Computed values

compound	space group	method	result	lab value
L12 Pt3Y	Pm-3m	vdW-DF2	length of lattice vector a 4.263 angstrom	a = 4.075 Å (ordered Cu3Au type)
FeBiBa2S5	Pnma	r2SCAN+rVV10	length of lattice vector a 12.099 angstrom; lattice parameter b 8.896 angstrom; c-axis lattice parameter 8.831 angstrom	a = 12.121, b = 8.913, c = 8.837 Å (293 K, diffraction, on the paper's own axes)
Al2Li3	R-3m	optB88-vdW	length of lattice vector a 4.459 angstrom; c-axis lattice parameter 14.043 angstrom	a = 4.482, c = 14.18 Å (powder X-ray diffraction)
monoclinic B2S3	P21/c	r2SCAN+D4	length of lattice vector a 4.002 angstrom; lattice parameter b 10.739 angstrom; c-axis lattice parameter 18.763 angstrom; lattice parameter β 97.48 deg	-